{"formula": "GeSi7", "sg": "Pm", "case": "B substituting for Si (site 1 of 7), 1 in 28", "xc": "r²SCAN", "lattice parameter a [Å]": 6.324, "b lattice parameter [Å]": 3.801, "cell length c [Å]": 6.609, "average bond length at the dopant site (4 nearest neighbors) [Å]": 2.084, "relative variation of the volume per atom [%]": -2.822}
{"formula": "rhombohedral ScGa₂AlO₆", "sg": "R3", "case": "Mg atom occupying a Ga lattice site (site 2 of 2), 1 in 8", "xc": "GGA-PBE", "lattice parameter a [Å]": 5.084, "cell length c [Å]": 13.70, "average bond length at the dopant site (6 nearest neighbors) [Å]": 2.089, "relative variation of the volume per atom [%]": 0.397}
{"formula": "rock-salt lutetium(III) nitride", "measured": "a = 4.76 Å (powder), density 11.59 g/cm³ (NaCl type)", "xc": "GGA-PBE", "lattice parameter a [Å]": 4.752, "theoretical density [g/cc]": 11.70, "mean NN distance [Å]": 2.376, "closest atom–atom distance [Å]": 2.376}
{"formula": "trigonal ordered HgSe₀.₅Te₀.₅", "sg": "P3m1", "case": "Au atom occupying a Hg lattice site (next to 3 Se and 1 Te), 1 in 18", "xc": "GGA-PBEsol", "lattice parameter a [Å]": 4.447, "cell length c [Å]": 7.344, "average bond length at the dopant site (4 nearest neighbors) [Å]": 2.612, "relative variation of the volume per atom [%]": -1.193}
{"formula": "tetragonal ordered In₀.₂₅Ga₀.₂₅Al₀.₅Sb", "sg": "P4̄m2", "case": "Ge atom occupying an Al lattice site, 1 in 8", "xc": "GGA-PBE", "lattice parameter a [Å]": 4.489, "cell length c [Å]": 12.66, "average bond length at the dopant site (4 nearest neighbors) [Å]": 2.765, "relative variation of the volume per atom [%]": 0.808}
{"formula": "rhombohedral HfZrCN", "sg": "R3m", "xc": "GGA-PBEsol", "lattice parameter a [Å]": 3.242, "cell length c [Å]": 15.90}
{"formula": "hexagonal ordered In₀.₅Al₀.₅O", "sg": "P6₃/mmc", "case": "Cd atom occupying an In lattice site, 1 in 8", "xc": "GGA-PBEsol", "lattice parameter a [Å]": 2.898, "cell length c [Å]": 12.89, "average bond length at the dopant site (2 nearest neighbors) [Å]": 2.316, "relative variation of the volume per atom [%]": 0.107}
{"formula": "Ga4TeSeS2", "sg": "P3m1", "case": "Sn substituting for Ga (site 4 of 4), 1 in 16", "xc": "PBE+D3(BJ)", "lattice parameter a [Å]": 3.807, "cell length c [Å]": 15.87, "average bond length at the dopant site (4 nearest neighbors) [Å]": 2.568, "relative variation of the volume per atom [%]": 1.204}
{"formula": "orthorhombic Si₄C₃Ge", "sg": "Amm2", "xc": "r²SCAN", "lattice parameter a [Å]": 3.201, "b lattice parameter [Å]": 6.670, "cell length c [Å]": 9.443}
{"formula": "orthorhombic ordered Hf₀.₂₅Ti₀.₇₅O₂", "sg": "Immm", "case": "Nb atom occupying a Ti lattice site (site 2 of 2), 11.1% Nb", "xc": "GGA-PBE", "lattice parameter a [Å]": 6.105, "b lattice parameter [Å]": 6.666, "cell length c [Å]": 6.685, "average bond length at the dopant site (6 nearest neighbors) [Å]": 2.005, "relative variation of the volume per atom [%]": 1.214}
{"formula": "monoclinic ordered W₀.₅Mo₀.₅PAs", "sg": "Cm", "xc": "GGA-PBEsol", "lattice parameter a [Å]": 11.43, "b lattice parameter [Å]": 3.194, "cell length c [Å]": 5.129}
{"formula": "monoclinic NiAgCu₂", "sg": "P2₁/m", "xc": "GGA-PBEsol", "lattice parameter a [Å]": 4.544, "b lattice parameter [Å]": 2.639, "cell length c [Å]": 8.493, "theoretical density [g/cc]": 9.741, "mean NN distance [Å]": 2.506, "interaxial angle β in the conventional cell [degrees]": 100.5}
{"formula": "hexagonal LaRu₃Si₂", "sg": "P6/mmm", "case": "Ga atom occupying a Si lattice site, 8.33% Ga", "xc": "GGA-PBE", "lattice parameter a [Å]": 5.715, "cell length c [Å]": 3.586, "average bond length at the dopant site (6 nearest neighbors) [Å]": 2.563, "relative variation of the volume per atom [%]": 0.299}
{"formula": "zinc-blende cadmium(II) selenide", "sg": "F4̄3m", "measured": "a = 6.05 Å (sphalerite, 298 K), density 5.655 g/cm³ (zincblende, 300 K)", "xc": "GGA-PBE", "lattice parameter a [Å]": 6.202, "theoretical density [g/cc]": 5.329, "mean NN distance [Å]": 2.686, "closest atom–atom distance [Å]": 2.686}
{"formula": "Ag5CuSn2", "sg": "Pm", "case": "under +0.8% of biaxial strain in the (001) plane (on the ordered crystal's own axes)", "xc": "GGA-PBEsol", "lattice parameter a [Å]": 5.074, "b lattice parameter [Å]": 4.722, "cell length c [Å]": 5.869}
{"formula": "3C-carborundum", "case": "B atom occupying a Si lattice site, 1 in 16", "xc": "GGA-PBE", "lattice parameter a [Å]": 4.357, "average bond length at the dopant site (4 nearest neighbors) [Å]": 1.753, "relative variation of the volume per atom [%]": -2.126}
{"formula": "orthorhombic BaPd₂CTe", "sg": "Pmm2", "xc": "GGA-PBEsol", "lattice parameter a [Å]": 3.912, "b lattice parameter [Å]": 3.912, "cell length c [Å]": 6.728}
{"formula": "B1 yttrium(III) nitride", "measured": "a = 4.894 Å (diffraction), density 5.87 g/cm³ (cubic)", "xc": "GGA-PBE", "lattice parameter a [Å]": 4.906, "theoretical density [g/cc]": 5.790, "mean NN distance [Å]": 2.453, "Y–neighbour distance averaged over the 6 closest atoms [Å]": 2.453}
{"formula": "rhombohedral SrTiO₃ (strontium titanium trioxide)", "sg": "R3m", "case": "vanadium atom occupying a Ti lattice site, 25% V", "xc": "GGA-PBEsol", "lattice parameter a [Å]": 5.479, "cell length c [Å]": 6.710, "average bond length at the dopant site (6 nearest neighbors) [Å]": 1.905, "relative variation of the volume per atom [%]": -1.653}
{"formula": "Ta2NbN3", "sg": "P-6", "xc": "GGA-PBEsol", "lattice parameter a [Å]": 5.188, "cell length c [Å]": 2.896}
{"formula": "RuB2", "sg": "Pmmn", "case": "Ni substituting for Ru, 1 in 8", "xc": "r²SCAN", "lattice parameter a [Å]": 2.870, "b lattice parameter [Å]": 4.618, "cell length c [Å]": 4.015, "average bond length at the dopant site (8 nearest neighbors) [Å]": 2.134, "relative variation of the volume per atom [%]": -1.197}
{"formula": "monoclinic In₆N₅P", "sg": "Cm", "case": "Pb atom occupying an In lattice site (site 4 of 6), 1 in 18", "xc": "GGA-PBE", "lattice parameter a [Å]": 13.59, "b lattice parameter [Å]": 3.689, "cell length c [Å]": 8.759, "average bond length at the dopant site (4 nearest neighbors) [Å]": 2.373, "relative variation of the volume per atom [%]": 1.204}
{"formula": "trigonal ordered In₀.₂₅Ga₀.₇₅Te₀.₂₅Se₀.₇₅", "sg": "P3m1", "xc": "PBE+D3(BJ)", "lattice parameter a [Å]": 3.904, "cell length c [Å]": 16.38}
{"formula": "orthorhombic GaAl₂BP₄", "sg": "Pmm2", "xc": "r²SCAN", "lattice parameter a [Å]": 3.663, "b lattice parameter [Å]": 3.679, "cell length c [Å]": 10.72}